First-principles data

BGaPSb in P3m1, #156; GGA-PBEsol; calculated smallest direct gap: 0.839 eV
BeTe in F-43m, #216, pressurized to 4 GPa; GGA-PBEsol; calculated smallest direct gap: 3.533 eV [observed: BeTe (F-43m) at ambient pressure: smallest direct gap 4.2 eV]
cubic BN, pressurized to 16 GPa; GGA-PBE; calculated smallest direct gap: 8.911 eV [observed: BN (hexagonal layered, P63/mmc): smallest direct gap 6.36 eV (film, 300 K, photocurrent excitation spectroscopy)]
cubic BP, +3% isotropic strain within the (001) plane; WC; calculated smallest direct gap: 2.883 eV [observed: BP (F-43m): smallest direct gap 4.25 eV (film, photo- and electroreflectance)]